Calculated properties

RPBE+D3 gives LiSnP in #129 a V/N of 22 Å³ per atom.
GFN1-xTB (tight binding) predicts that B3N2P in I-4m2 (-2% biaxial strain in the (100) plane) has an energy difference ΔE with respect to the unstrained lattice of 14.12 meV per atom and a mean in-plane normal stress in the tension-positive convention of -14.95 GPa.
DFT-r2SCAN predicts that Ag<sub>2</sub>CuAl in #119 has a formation enthalpy of 0.0 eV atom⁻¹.
rigid-ion Morse (force field) predicts that ringwoodite (Mg<sub>2</sub>SiO<sub>4</sub>) (under uniaxial strain of +2.4% in the [001] direction) has a V/N of 10 Å³ per atom. Measurements on unstrained Mg2SiO4 (Fd-3m) find a volume of 9.36 Å³/atom (diffraction).
DFT-PBEsol gives HgF<sub>2</sub> in #225 (under uniaxial strain of -1.6% in the [111] direction) a min. optical phonon freq. at Γ (imag. as negative) of 186.3 cm⁻¹.
DFT-PBEsol gives RuIr in #123 (lattice fixed to that of NbIr) a mean NN distance of 2.784 angstrom and an average Ru-site bond length (12 nearest neighbors) of 2.803 angstrom.
DFT-r2SCAN predicts that SnCu<sub>2</sub>Sb in #187 has a D(E) averaged from about 0.2 eV below to about 0.2 eV above E<sub>F</sub> of 0.369 states/eV per atom, a Fermi-surface average of v<sub>F</sub> of 8.736 10⁵ m/s, a ħω_p (directional average) of 7.171 eV, a ħω_p,ab of 7.487 eV, an ω<sub>p</sub> ∥ c of 6.492 eV and a ⟨ρλ⟩ (orientational average) of 10.16 10⁻¹⁶ Ω m².
DFT-PBEsol predicts that ZrRuN in #129 (lattice fixed to that of ZrWN) has a mean NN distance of 2.114 angstrom and an average Ru-site bond length (5 nearest neighbors) of 2.156 angstrom.
HSE06@PBE gives wurtzite BP in #186 (at 4 GPa) a calculated band gap of 1.6 eV. When BP (adamantine, F-43m) at ambient pressure is measured, the band gap is 2.0 eV (300 K).
DFT-PBEsol gives B<sub>3</sub>As<sub>2</sub>N in #156 a V/N of 11 Å³ per atom.
DFT-PBEsol gives KLiTe in P4/nmm (-1% uniaxial strain along [001]) an average Poisson strain of 0.294 %.
PBE+D3 predicts that B<sub>2</sub>NP in #8 (under uniaxial strain of +0.75% in the [010] direction) has an energy difference ΔE with respect to the unstrained lattice of 0.836 meV per atom and a tension-positive uniaxial stress of 3.916 GPa.
DFT (LDA) predicts that NaHF2 in R-3m (at 2 GPa) has a V/N of 11 Å³ per atom. In experiments on NaHF2 (R-3m) at ambient pressure, the volume is 11.98 Å³/atom (diffraction).
PET-OMAD-S (machine-learned potential) predicts that ε-TiH<sub>2</sub> in #139 ([001], [110] shear strain component = +3.38%) (remark: without LO-TO splitting) has a highest Γ-point phonon frequency of 1342 cm⁻¹.
DFT-r2SCAN gives TiCuAl<sub>2</sub> in #123 an electron-phonon resistivity at 300 K of 16 μΩ cm.
DFT-PBE predicts that GaBP<sub>2</sub> in #160 (under uniaxial strain of +4.5% in the [11-20] direction) has an energy difference ΔE with respect to the unstrained lattice of 16.68 meV per atom and a tension-positive uniaxial stress of 7.002 GPa.